At the LDA level, AgBaO₂ (P4/mmm) shows a density of states within about 0.2 eV of the Fermi level of 0.166 states/eV per atom and a mean Fermi velocity of 7.908 10⁵ m/s.
According to optB86b-vdW, In₂Sc₃YN₆ (P3m1) has a calculated band gap of 0.51 eV.
At the HSE06 level, Ga₂Cu₂Se₂TeS (C2) shows a calculated band gap of 1.47 eV.
At the TASK level, wurtzite ZnSe (P6₃mc) (-4.5% isotropic strain within the (101̄0) plane) shows a calculated band gap of 2.99 eV. When unstrained ZnSe (P63mc) is measured, the band gap is 2.79 eV (single crystal, 295 K, photoconductivity maximum).
According to HSE06, Ga₂InP₃ (I4̄m2) (under an applied pressure of 4 GPa) has a volume of 21.0 Å³ per atom.
At the SevenNet-l3i5 (machine-learned potential) level, LaCu2Ag3 (P6/mmm) shows a shear modulus (Hill average) of 26.88 GPa, a Young's modulus (Hill average) of 72.63 GPa, an elastic constant C11 of 113.4 GPa, an elastic constant C12 of 62.77 GPa, an elastic constant C13 of 64.91 GPa and an elastic constant C33 of 119.6 GPa.
According to PBEsol, ordered Ga₀.₂Al₀.₈N (I4̄) (under an applied pressure of 10 GPa) has a lowest optical phonon at the zone centre (negative if imaginary) of 250.4 cm⁻¹, a mean lattice thermal conductivity at 300 K of 115.7 W/(m K), a lattice thermal conductivity across the c axis at 300 K of 118.8 W/(m K), a lattice thermal conductivity along the c axis at 300 K of 109.5 W/(m K) and a mean lattice thermal conductivity at 300 K with a single isotope of each element of 120.2 W/(m K).
According to LDA, delta-Ni₂Al₃ (-3% strain applied along the [112̄0] axis) has a density of states within about 0.2 eV of the Fermi level of 0.260 states/eV per atom, an energy relative to the unstrained cell of 8.503 meV/atom and a uniaxial stress, positive in tension of -6.940 GPa.
At the HSE03 level, Zr₂Ta₃TiN₆ (R32) shows a volume of 10.7 Å³ per atom.
According to vdW-DF3-opt1, MgSc2Se (R-3m) has a calculated band gap of 0.00 eV.
At the AM05 level, RbCd2BO3BrCl (R3) shows a hole mass (harmonic mean over directions) of 2.124 m_e, a shear modulus (Hill average) of 8.73 GPa, a Young's modulus (Hill average) of 23.25 GPa, a highest zone-centre vibration of the computed cell of 1237 cm⁻¹, a Poisson's ratio (Hill average) of 0.332 and a longitudinal speed of sound in a polycrystal of 3.222 km/s.
According to r2SCAN, ZnCdMg₂O₄ (R3̄m) (+1% strain applied along the [0001] axis) has a volume of 10.4 Å³ per atom.
At the r2SCAN+D3(BJ) level, AgHS (Aem2) (+0.75% isotropic strain within the (100) plane) shows a lowest optical phonon at the zone centre (negative if imaginary) of 48.13 cm⁻¹.
According to HSE06, Zn₂MgO₃ (I4/mmm) (-0.8% isotropic strain within the (001) plane) has a calculated band gap of 3.37 eV. In experiments on Zn2MgO3 (alloy, P63mc), the band gap is 3.99 eV (film, optical transmission).
At the r2SCAN level, GaNiPdSc (F4̄3m) shows an elastic constant C44 of 53.96 GPa, a Poisson's ratio (Hill average) of 0.382, a longitudinal speed of sound in a polycrystal of 4.961 km/s, a transverse speed of sound in a polycrystal of 2.170 km/s and an elastic Debye temperature of 297.2 K.
At the HSE06 level, Mg₂SiO₄ (Cmc2₁) (+2.4% biaxial strain parallel to (001), zero out-of-plane strain) shows a calculated smallest direct gap of 6.215 eV. When unstrained Mg2SiO4 (forsterite, Pnma) is measured, the band gap is 8.4 eV (single crystal).
At the PBEsol level, ZrTiRu (I4mm) shows a calculated band gap of 0.00 eV.
According to r2SCAN, SnK₄GeSe₂Te₂ (Pm) has a lowest optical phonon at the zone centre (negative if imaginary) of 34.01 cm⁻¹, a mean electronic relative permittivity of 5.889 and a long-wavelength refractive index (mean over directions) of 2.427.
According to PBEsol, AcLi₂NaP₂ (P3̄m1) (-1.5% isotropic strain within the (0001) plane) (remark: without LO-TO splitting) has a highest zone-center phonon frequency of 397 cm⁻¹.
At the r2SCAN+D3(BJ) level, Ga₂AlInTeSe₃ (Cm) shows a lowest optical phonon at the zone centre (negative if imaginary) of 48.47 cm⁻¹.
According to PET-MAD-S 1.6 (machine-learned potential), vacancy-ordered double perovskite SnRb₂Br₆ (Fm3̄m) (+2.25% isotropic strain within the (001) plane) has a volume of 34.8 Å³ per atom.
At the PBEsol level, η-Mn₃N₂ (+1.5% isotropic strain within the (001) plane) shows a density of states within about 0.4 eV of the Fermi level of 0.621 states/eV per atom, a highest zone-centre vibration of the computed cell of 638.6 cm⁻¹, a largest spin moment on one atom of 2.565 μB and an energy relative to the unstrained cell of 5.690 meV/atom. As measured, unstrained Mn3N2 (I4/mmm) has an ordered moment of 3.4 μB (for Mn, 11 K, neutron powder diffraction).
At the r2SCAN+D3(BJ) level, stibnite Sb₂S₃ shows a lowest optical phonon at the zone centre (negative if imaginary) of 23.88 cm⁻¹.
According to HSEsol, CrB-type ScSi (under an applied pressure of 7.5 GPa) has a density of states within about 0.2 eV of the Fermi level of 0.377 states/eV per atom and a mean Fermi velocity of 5.956 10⁵ m/s.
At the HSEsol level, Al₂NiCo (Cm) shows a density of states within about 0.2 eV of the Fermi level of 0.328 states/eV per atom and a mean Fermi velocity of 5.312 10⁵ m/s.
According to PBEsol, PtCd3 (C2/m) (remark: without LO-TO splitting) has a highest zone-center phonon frequency of 166 cm⁻¹.
At the optB88-vdW level, FeSi2 (P4/mmm) shows a calculated band gap of 0.00 eV. Experiment gives FeSi2 (β, Cmce) a band gap of 0.87 eV (pseudo-direct, approximate).
According to r2SCAN, 2H delafossite AlCuO₂ (-0.8% isotropic strain within the (101̄0) plane) has a calculated band gap of 2.36 eV.
According to SOGGA11-X, ordered GaP₀.₇₅As₀.₂₅ (P4̄3m) has a calculated band gap of 3.70 eV. Experiment gives GaP0.75As0.25 (alloy, F-43m) a band gap of 2.12 eV (300 K, indirect, single-crystal epitaxial film, optical measurement).
At the LDA level, La2InTe (P4/mmm) shows a volume of 32.3 Å³ per atom.
According to PBEsol, GaAl₂B₆ (R3̄m) has a volume of 8.8 Å³ per atom.
According to PET-MAD-S 1.6 (machine-learned potential), Al₂Se₅ (I4/m) (+2% [100] uniaxial strain, lateral dimensions fixed) has an energy relative to the unstrained cell of 1.619 meV/atom and a uniaxial stress, positive in tension of 1.027 GPa.